Q: What does PBE+D3(BJ) give for a 2D form of CdMoO6Te in P-42_1m, #113 (2L)?
A: The cleavage energy is 0.5 J/m².

Task: estimate the DFT (PBEsol) result for an iron substitutional on cobalt in Co4MoNb in F-43m, #216 (25% Fe substitution).
Answer: density of states within about 0.4 eV of the Fermi level 1.420 states/eV per atom, spin polarisation near the Fermi level -1.14 %, net spin moment of the cell 3.367 μB and largest spin moment on one atom 1.762 μB

Task: estimate the PBE+rVV10L result for Sc2O3 (scandium sesquioxide) in R-3c, #167.
Answer: computed band gap 4.1 eV
In the lab, Sc2O3 (Ia-3) shows a band gap of 6.0 eV (approximate).

Task: estimate the r2SCAN meta-GGA result for As2Br2ScV in Pm, #6.
Answer: computed smallest direct gap 0.796 eV

Task: estimate the MACE-MPA-0+D3(BJ) (machine-learned potential) result for a neutral aluminum antisite on the gallium site (site 2 of 2) in AlAs5Ga2In2 in Cm, #8 (30-atom supercell, referenced to the pure elements).
Answer: formation energy -0.2 eV

Q: What does optB86b-vdW give for Pb substituting for Sn (site 1 of 2) in Ag5CuSn2 in Pm (25% Pb)?
A: The density of states within about 0.4 eV of the Fermi level is 0.265 states/eV per atom.

Q: What does LAK give for the (100) surface of Li3Cl2I in I4/mmm (3.9 Å film)?
A: The electron affinity is 1.8 eV.

Task: estimate the DFT (PBEsol) result for Al2CoNi(110) in P4/mmm, #123 (film 4.0 angstroms in thickness).
Answer: mean distance to the nearest neighbour 2.455 Å, distance between the film's outermost nuclei 2.172 Å and shortest distance between two atoms 2.452 Å

Q: What does HSEsol give for Si2Sn in I4_1/amd, #141?
A: The computed band gap is 0.6 eV.

Q: What does PET-OMat-S (machine-learned potential) give for a neutral Mo-on-Ta antisite in MoTaS2Se2 in P-6m2 (24-atom cell, from the pure elements) (remark: doubtful: it includes the strain energy of another functional's geometry)?
A: The formation energy is 0.5 eV.

Q: What does EAM (force field) give for AuW3 in Fm-3m, #225 (remark: doubtful: the cell and its end members may not have kept one structure)?
A: The energy of mixing from W and Au in the Im-3m structure is 472.2 meV/atom.

Task: estimate the DFT (PBEsol) result for a neutral P vacancy (site 2 of 2) in Al6P5N in P31m (36-atom cell) (remark: doubtful).
Answer: net spin moment of the cell 0.248 μB and largest spin moment on one atom 0.013 μB

Q: What does r2SCAN+rVV10 give for CGeSiSn in P3m1, #156?
A: The density of states within about 0.4 eV of the Fermi level is 0.065 states/eV per atom.

Q: What does r2SCAN0 give for O6PbSnTiZr in R3m, #160?
A: The computed band gap is 4.1 eV.

Q: What does DFT (PBEsol) give for the (110) surface of Mg2Si in Fm-3m (6.7 Å film)?
A: The mean distance to the nearest neighbour is 2.701 Å, the distance between the film's outermost nuclei is 4.656 Å and the shortest distance between two atoms is 2.667 Å.

Task: estimate the r2SCAN+D3(BJ) result for a neutral O vacancy (site 3 of 8) in VS2O8 in R3 (33-atom cell).
Answer: net spin moment of the cell 3 μB and largest spin moment on one atom 0.808 μB

Task: estimate the r2SCAN meta-GGA result for ordered Ta0.5Nb0.5N(110) in Cmc2_1, #36 (film 8.2 angstroms in thickness).
Answer: surface energy 3.1 J/m²

Q: What does DFT (PBEsol) give for CNNbW in P3m1, #156?
A: The formation energy is -0.7 eV per atom.

Q: What does DFT-LDA give for Sr4BiSb in I4mm?
A: The highest zone-centre vibration of the computed cell is 141.2 cm⁻¹.

Q: What does DFT (PBE) give for scheelite-type yttrium vanadate?
A: The static dielectric constant is 18.
Measurements on YVO4 (I41/amd) find a static permittivity of 11.03 (polycrystal, microwave TE01δ resonator).

Task: estimate the DFT (PBE) result for the (10-10) surface of wurtzite SiGe in P63mc (13.5 Å film, hydrogen-capped).
Answer: computed smallest direct gap 0.706 eV

Task: estimate the r2SCAN meta-GGA result for the (010) surface of Al2InGaTe3Se in Immm (11.7 Å film) (remark: doubtful).
Answer: work function 4.2 eV

Q: What does DFT-LDA give for the (100) surface of CdHg4S5 in Imm2 (6.2 Å film)?
A: The electron affinity is 4.9 eV.

Q: What does HSE06 hybrid DFT give for a neutral N vacancy (site 6 of 6) in In4GaAlN6 in P3m1 (36-atom cell)?
A: The computed widest gap near the Fermi level is 1.295 eV and the computed gap between filled and empty levels is 0.000 eV.

Q: What does DFT (PBEsol) give for CaO6Pb2Sr in I-42m, #121 (remark: doubtful: the gap is so narrow that the bands may be inverted)?
A: The mean electron effective mass is 0.16 electron masses.

Task: estimate the HSE06@PBE result for a 2D form of ordered GaSe0.5S0.5 in P3m1, #156 (layer count 1).
Answer: computed band gap 3.1 eV

Task: estimate the DFT-LDA result for Ba3Nb2O12Sc2Sr in P4mm, #99 (remark: doubtful: it includes the strain energy of another functional's geometry).
Answer: energy of mixing from Ba2ScNbO6 and Sr2ScNbO6 in the P4/mmm structure 0.193 meV/atom

Q: What does DFT (PBE) give for CuPt-type GaAs0.5Sb0.5(11-20) (film 4.2 angstroms in thickness)?
A: The ionization potential is 5.0 eV.

Task: estimate the DFT (PBE) result for N substituting for O (site 1 of 3) in ScLuAl2O6 in P-3m1 (1 in 18).
Answer: substitution energy 5.8 eV

Q: What does r2SCAN meta-GGA give for body-centered cubic elemental tantalum?
A: The density of states within about 0.4 eV of the Fermi level is 1.243 states/eV per atom.

Q: What does r2SCAN meta-GGA give for the (110) surface of LiRuGa2 in Fm-3m (8.6 Å film) (remark: doubtful: it includes the strain energy of another functional's geometry)?
A: The surface energy is 1.1 J/m².

Q: What does DFT (PBEsol) give for Ru2TaTi(110) in P4/mmm, #123 (film 6.5 angstroms in thickness) (remark: doubtful)?
A: The density of states within about 0.2 eV of the Fermi level is 0.764 states/eV per atom.